Compound	Symmetry	System	lab value	Method	Volume [Å³/atom]
monoclinic HfMoS8Sn2	C2/m, no. 12	-	-	MACE-MPA-0 (machine-learned potential)	23.0
orthorhombic Al2Ga3Zr3	Pmmm, no. 47	-	-	mBEEF	18.1
monoclinic CoMo2Ru4W	C2/m, no. 12	at 5 GPa	-	PBEsol	13.5
trigonal Ge10PbSn5	P3m1, no. 156	+2% biaxial strain in the (0001) plane	-	PBEsol	28.3
monoclinic AgAuPt3	Cm, no. 8	Cm order	-	EAM (force field)	15.5
Pb2SiC	R3m	at 1 GPa	-	r²SCAN	21.4
Pb3Si4C3	R3m	-	-	PET-OMat-S (machine-learned potential)	21.3
monoclinic IrPt5	C2/m, no. 12	at 4 GPa	-	PBEsol	14.7
SrTa2O6	P-31m	-	SrTa2O6 (Pnma): volume 13.12 Å³/atom (diffraction)	MACE-MPA-0+D3(BJ) (machine-learned potential)	14.5
cubic Cu7Rh	Fm-3m, no. 225	-	-	HSE06	12.2
GaMnIr2	P4/mmm	-	-	MACE-MPA-0 (machine-learned potential)	14.1
tetragonal Co8Ta2TiW	P-4m2, no. 115	at 2 GPa	-	r²SCAN	12.5
cubic AlMnRuZr	F-43m, no. 216	+1.6% uniaxial strain along [001]	-	PET-OMat-S (machine-learned potential)	15.3
rhombohedral GaGe4In3O14	R-3m, no. 166	-	-	MACE-MPA-0 (machine-learned potential)	10.7
trigonal C2Hf3S2Zr	P3m1, no. 156	-	-	PBEsol	14.6
rhombohedral Al2Au2Cd2Sr	R-3m, no. 166	-	-	HSE06	22.7
monoclinic Ti2W5	C2/m, no. 12	-1.6% uniaxial strain along [010]	-	r²SCAN	15.9
triclinic C6H4F4I2N2	P-1, no. 2	-	volume 15.10 Å³/atom (180 K, diffraction)	HSE06+D3	15.2
orthorhombic Fe4Ni5Pt	Amm2, no. 38	-	-	PET-OMat-S (machine-learned potential)	11.7
hexagonal Co3Fe	P6_3/mmc, no. 194	-	-	EAM (force field)	11.2
rhombohedral NbO12P6	R-3, no. 148	-	-	PBEsol	15.1
hexagonal Al3NiPtZnZr3	P-6, no. 174	-	-	mBEEF	16.8
cubic InPd2Zn	Fm-3m, no. 225	-	-	HSE06	15.9
ZrSnS4	P-4m2	-2% uniaxial strain along [001]	-	r²SCAN	23.6